Calculated properties

When unstrained CuBr (F-43m) is measured, the volume is 23.03 Å³/atom (diffraction). With GFN1-xTB (tight binding), we obtain for γ-CuBr in F-43m (-1% uniaxial strain along [111]) a volume of 24 Å^3/atom.
Calculations on Al2Cd in I4/mmm with PBE yield a volume of 19 Å^3/atom.
Calculations on GeSi5N8 in Pm (+1.5% biaxial strain in the (001) plane) with MACE-MPA-0+D3(BJ) (machine-learned potential) yield a volume of 11 Å^3/atom.
With PBE, we obtain for TiSnS4 in Imma (-4.5% biaxial strain in the (001) plane) a volume of 21 Å^3/atom.